Calculated properties

DFT (PBE) gives Pb5S4Se [R-3m] (under uniaxial strain of +1.6% in the [1-100] direction) a volume of 27.8 Å³ per atom.

DFT (PBE) predicts that TaC [F-43m] has a volume of 14.1 Å³ per atom. Measurements on TaC (Fm-3m) find a volume of 11.04 Å³/atom (diffraction).

rigid-ion Morse (force field) predicts that Zn2SnGeO6 [C2/m] (-2% uniaxial strain along [001]) has a volume of 11.3 Å³ per atom.

rigid-ion Morse (force field) predicts that GeSiO4 [I41md] (under uniaxial strain of +1.5% in the [001] direction) has a volume of 8.9 Å³ per atom.

DFT (r2SCAN) predicts that AuInSn [Cm] has a volume of 24.5 Å³ per atom.

DFT (PBE) predicts that MnSnN2 [C2/m] (+1.6% biaxial strain in the (010) plane) has a volume of 12.2 Å³ per atom.

SevenNet-0 (machine-learned potential) predicts that Rb2TeCl3I3 [R3m] has a volume of 41.6 Å³ per atom.

DFT (PBEsol) predicts that BaCaHfZrO6 [Pmmm] has a volume of 14.1 Å³ per atom.

PBE+D3(BJ) predicts that NbMoS2Se2 [P3m1] has a volume of 19.2 Å³ per atom.

DFT (PBEsol) predicts that Zn2HfGeO6 [R3] has a volume of 10.5 Å³ per atom.

DFT (PBE) gives B2NP [P3m1] ((11-20) in-plane biaxial strain of +2%) a volume of 9.1 Å³ per atom.

CHGNet 0.3.0 (machine-learned potential) predicts that TiSiO4 [F-43m] has a volume of 20.9 Å³ per atom.